Simulation summary

When CrBi₃As in C2/m is calculated with r2SCAN+rVV10, the energy of formation is -0.1 eV per atom.
When La3Mn2N5 in Immm is calculated with r2SCAN, the energy of formation is -1.2 eV per atom.
When CoHfO₃ in Pnma is calculated with r2SCAN+U, the energy of formation is -2.8 eV per atom.
We ran r2SCAN+rVV10 on Ag₂CuSbO₄ in P1 and found that its energy of formation is -0.9 eV per atom.
When YZr2Te3 in Pmm2 is calculated with r2SCAN+rVV10, the energy of formation is -1.2 eV per atom.
We ran r2SCAN+rVV10 on BiScS2 in C2/c and found that its energy of formation is -1.4 eV per atom.
When Mn₂CoB₄ in Pmmm is calculated with r2SCAN, the energy of formation is -0.3 eV per atom.
When Mn3NiCu2 in P42/mmc is calculated with r2SCAN, the energy of formation is -0.1 eV per atom.
When Ti3MnFe2N in F-43m is calculated with r2SCAN, the energy of formation is -0.7 eV per atom.
When NbP₂Se₇ in Cmce is calculated with r2SCAN+rVV10, the energy of formation is -0.3 eV per atom.
When V6AsP in Pm-3 is calculated with r2SCAN, the energy of formation is -0.6 eV per atom.
We ran r2SCAN+rVV10 on FeGeTe₃ in Cmc2₁ (spin polarisation off) and found that its energy of formation is 0.1 eV per atom.
When ScIrSbTe₅ in P2₁/m is calculated with r2SCAN+rVV10, the energy of formation is -0.6 eV per atom.
We ran r2SCAN+rVV10 on LaHf₃As₄ in R3̄m and found that its energy of formation is -1.3 eV per atom.
When La₂NbAg in P4/nmm is calculated with PBEsol, the energy of formation is 0.0 eV per atom.
When Rb₂HgP in R3̄m is calculated with r2SCAN+rVV10, the energy of formation is -0.4 eV per atom.
We ran r2SCAN on PbBeF6 in P21/m and found that its energy of formation is -2.6 eV per atom.
When YGePo in P2₁/m (spin polarisation off) is calculated with r2SCAN, the energy of formation is -0.8 eV per atom.
We ran r2SCAN on AcScHfO₅ in Fdd2 and found that its energy of formation is -3.8 eV per atom.
When InTe₂ in Pmma is calculated with r2SCAN+rVV10, the energy of formation is -0.3 eV per atom.
We ran r2SCAN on PbSnMoO₆ in P3 and found that its energy of formation is -1.8 eV per atom.
We ran r2SCAN+U on Co₂As₂O₇ in P1 and found that its energy of formation is -1.4 eV per atom.
We ran r2SCAN+rVV10 on Mn₂VS₃ in Immm and found that its energy of formation is -1.1 eV per atom.
We ran r2SCAN on InNbO3 in Pca21 and found that its energy of formation is -2.3 eV per atom.
We ran r2SCAN on W₂RhZn in P4mm and found that its energy of formation is -0.2 eV per atom.
We ran r2SCAN+rVV10 on Zr₄CoPd₄Sn₄ in P4̄3m and found that its energy of formation is -0.7 eV per atom.
We ran r2SCAN on Be₄AlO₄N in Imm2 and found that its energy of formation is -2.6 eV per atom.
We ran r2SCAN on Cd2Sc2O5 in Cmcm and found that its energy of formation is -2.6 eV per atom.
When Ni4AlPSe4 in P3m1 is calculated with r2SCAN+rVV10, the energy of formation is -0.5 eV per atom.
When Co₃MnSe₄ in Cm is calculated with r2SCAN+rVV10, the energy of formation is -0.4 eV per atom.
When LaCu3O6 in P-3m1 is calculated with r2SCAN, the energy of formation is -1.4 eV per atom.
When IrSi in P213 is calculated with r2SCAN, the energy of formation is -0.6 eV per atom. In the lab, IrSi (Pnma) shows a formation enthalpy of -128.8 kJ/mol (powder, high-temperature direct synthesis calorimetry).